At the r²SCAN+rVV10 level, NaCl-type ThSb shows a modulus of rigidity of 34.8 GPa, an elastic modulus of 92.1 GPa, a negative ratio of transverse to axial strain of 0.32, a mass per unit volume of 9.18 g/cm3, a bulk modulus B of 86.9 GPa and an elastic anisotropy (universal index) of 6.2. When it is measured, the bulk modulus is 84 GPa (high-pressure X-ray diffraction).
At the r²SCAN+rVV10 level, monoclinic C5H11KO8S in #4 shows a modulus of rigidity of 11.9 GPa, an elastic modulus of 31.0 GPa, a negative ratio of transverse to axial strain of 0.30, a mass per unit volume of 2.02 g/cm3, a bulk modulus B of 25.9 GPa and an elastic anisotropy (universal index) of 1.0.
According to r2SCAN, tetragonal Zn2Ni9V in #123 has a modulus of rigidity of 97.3 GPa, an elastic modulus of 253 GPa, a negative ratio of transverse to axial strain of 0.30, a mass per unit volume of 8.98 g/cm3, a bulk modulus B of 208 GPa and an elastic anisotropy (universal index) of 1.1.
At the r2SCAN level, orthorhombic InCo2Zr2 in #65 shows a modulus of rigidity of 55.7 GPa, an elastic modulus of 144 GPa, a negative ratio of transverse to axial strain of 0.29, a mass per unit volume of 7.78 g/cm3, a bulk modulus B of 115 GPa and an elastic anisotropy (universal index) of 0.85.